DFT results

Formula	Symmetry	Method	Cell volume per atom [Å^3/atom]	experiment
LaBr3	P63/mmc	PBEsol+D3(BJ)	27.3	LaBr3 (P63/m): volume = 30.98 Å³/atom (diffraction)